{"compound": "monoclinic WO3", "space_group": "P2_1/c", "system": "+1.6% uniaxial strain along [001]", "method": "GGA-PBE", "remark": "doubtful: the cells may differ in a second way, such as a distortion that only some of them made, so their differences needn't come from the stated change", "mean atomic volume [Å³/atom]": 14.4, "experiment": "unstrained WO3 (P21/c): volume = 13.22 Å³/atom (diffraction)"}
{"compound": "VTaO4", "space_group": "Cmc21", "system": "at 5 GPa", "method": "PET-OMat-S (machine-learned potential)", "mean atomic volume [Å³/atom]": 11.6}
{"compound": "orthorhombic ordered In0.2Ga0.6Al0.2As", "space_group": "Imm2", "system": "Imm2 order with 40% unlike pairs", "method": "GFN1-xTB (tight binding)", "mean atomic volume [Å³/atom]": 23.8}
{"compound": "rhombohedral Lu2Zn17", "space_group": "R-3m", "system": "+0.8% biaxial strain in the (0001) plane", "method": "GGA-PBEsol", "mean atomic volume [Å³/atom]": 15.1, "experiment": "unstrained Lu2Zn17 (R-3m): volume = 15.85 Å³/atom (diffraction)"}
{"compound": "HfTiO4", "space_group": "I-4m2", "system": "+1.5% biaxial strain in the (110) plane", "method": "LDA", "mean atomic volume [Å³/atom]": 12.5}
{"compound": "orthorhombic ZrVSiGe", "space_group": "Pmm2", "method": "PET-OMat-S (machine-learned potential)", "mean atomic volume [Å³/atom]": 16.7}
{"compound": "rhombohedral ordered PbSe0.2Te0.8", "space_group": "R-3m", "system": "-4.5% uniaxial strain along [11-20]", "method": "GGA-PBEsol", "mean atomic volume [Å³/atom]": 31.8}
{"compound": "monoclinic Gd2SeCl4", "space_group": "C2/c", "method": "PBE+U", "mean atomic volume [Å³/atom]": 25.7}
{"compound": "monoclinic Al7P3As4", "space_group": "C2", "system": "+2% biaxial strain in the (001) plane", "method": "GGA-PBE", "mean atomic volume [Å³/atom]": 22.9}
{"compound": "BaCaCu2O4", "space_group": "Amm2", "system": "at 8 GPa", "method": "PET-OMAD-S (machine-learned potential)", "mean atomic volume [Å³/atom]": 13.3}
{"compound": "orthorhombic MnFeNi6", "space_group": "Cmmm", "system": "-1.5% biaxial strain in the (001) plane", "method": "MACE-MPA-0 (machine-learned potential)", "mean atomic volume [Å³/atom]": 11.1}
{"compound": "orthorhombic ordered AgTa0.5Nb0.5O3", "space_group": "Amm2", "method": "revPBE", "mean atomic volume [Å³/atom]": 18.3}
{"compound": "AuBe5-type ZrNi5", "space_group": "F-43m", "method": "EAM (force field)", "mean atomic volume [Å³/atom]": 12.2}
{"compound": "bct Sn", "space_group": "I4/mmm", "method": "LDA", "mean atomic volume [Å³/atom]": 25.8, "experiment": "volume = 29.51 Å³/atom (diffraction)"}
{"compound": "YSn2TaO6", "space_group": "P4/mmm", "system": "at 12 GPa", "method": "GGA-PBE", "mean atomic volume [Å³/atom]": 13.8}
{"compound": "FeNi3Zn3O8", "space_group": "R-3m", "method": "PBE+U", "mean atomic volume [Å³/atom]": 10.3}